Fe₈Ge₃O₁₆ (space group P1) by r²SCAN+U → average volume per atom 11 Å^3/atom
GeICl (space group P4mm) by rev-vdW-DF2 → average volume per atom 33 Å^3/atom
K₂OsO₂Cl₄ (space group I4/mmm) by GGA-PBE → average volume per atom 26 Å^3/atom; vs experimental value: volume 23.76 Å³/atom (diffraction)
LiAl(CO₃)₂ (space group I-42d) by HSE → average volume per atom 12 Å^3/atom
HfIr (space group P31m) by r²SCAN → average volume per atom 18 Å^3/atom
KCr3As3 (space group P21/m), no spin by r²SCAN → average volume per atom 21 Å^3/atom
Li₂CrMoS₄ (space group P2/m) by r²SCAN → average volume per atom 17 Å^3/atom
Ag5H2F12 (space group P21/c) by r²SCAN → average volume per atom 13 Å^3/atom
TlCdF₃ (space group R3m) by r²SCAN → average volume per atom 17 Å^3/atom
YOsIr (space group Imma) by r²SCAN → average volume per atom 18 Å^3/atom
ThIn (space group I4/mmm) by GGA-PBEsol → average volume per atom 27 Å^3/atom; vs experimental value: ThIn (Pbcm): volume 29.22 Å³/atom (diffraction)
Sr₃FeMoO₇ (space group I4mm) by r²SCAN → average volume per atom 13 Å^3/atom